DFT results

| formula | symmetry | case | expt. | functional | remark | result |
|---|---|---|---|---|---|---|
| MgBePb₂As₄ | #82 | - | - | DFT-PBEsol | - | volume per atom 25.8 Å³ per atom |
| AuAg4 | Immm | - | - | MACE-MPA-0 (machine-learned potential) | - | isotropic shear modulus μ (Hill approximation) 26.53 GPa; aggregate Young's modulus Y (VRH) 72.43 GPa; ν_H 0.365; longitudinal wave velocity of the polycrystalline aggregate 3.281 km s⁻¹; shear sound speed (polycrystalline) 1.512 km s⁻¹; Debye temperature Θ_D from the average sound velocity 193.6 K |
| CdSn₂As₂ | #166 | - | - | SevenNet-0 (machine-learned potential) | - | enthalpy of formation -0.09 eV per atom |
| TaNbSb₂ | #25 | - | - | DFT-r2SCAN | - | enthalpy of formation -0.11 eV per atom |
| MoP | #187 | +1.5% biaxial strain in the (0001) plane, other dimensions held | unstrained MoP (P-6m2): band gap = 0 eV (a metal, no gap) | DFT-HSE06 | - | calculated energy band gap 0.00 eV |
| Cl | P21/c | at 4.5 GPa | - | r2SCAN+D3(BJ) | - | calculated energy band gap 2.27 eV |
| thortveitite-type Sc₂Ge₂O₇ | - | +1.5% biaxial strain in the (100) plane | - | MACE-MPA-0+D3(BJ) (machine-learned potential) | - | volume per atom 12.8 Å³ per atom |
| Re₂CoZn | #99 | - | - | HSEsol | - | N(E) within ~0.2 eV of E_F 0.363 states/eV per atom; spin polarization near the Fermi level 16.21 %; largest atomic spin magnetic moment 1.937 Bohr magnetons |
| CdZn₃Se₃Te | #8 | +3% uniaxial strain along [001] | - | DFT-r2SCAN | - | lowest ω_opt(Γ) (< 0 if imaginary) 32.36 cm-1 |
| Hg₂ZnSe₃ | #156 | - | - | DFT (LDA) | - | lowest ω_opt(Γ) (< 0 if imaginary) 13.08 cm-1 |
| TiGe₃N₄O₂ | #1 | - | - | r2SCAN+D3(BJ) | doubtful | conduction-band effective mass 3.70 m0 |
| K₂MgTiTe₄ | #121 | - | - | DFT-PBEsol | doubtful | average ε_∞ 7.374; mean long-wavelength refractive index 2.716 |
| RbAu₃Te₂ | #164 | - | - | optPBE-vdW | doubtful: it relaxed to a cell whose proportions differ from the given one's by over 8% | lowest ω_opt(Γ) (< 0 if imaginary) 15.23 cm-1 |
| IrRh₂Zn | #119 | - | - | DFT (LDA) | - | volume per atom 13.3 Å³ per atom |
| Ca₄AuZn | #123 | - | - | DFT (LDA) | - | volume per atom 27.3 Å³ per atom |
| RuMoCN | #38 | - | - | AM05+SOC | - | N(E) within ~0.2 eV of E_F 0.468 states/eV per atom |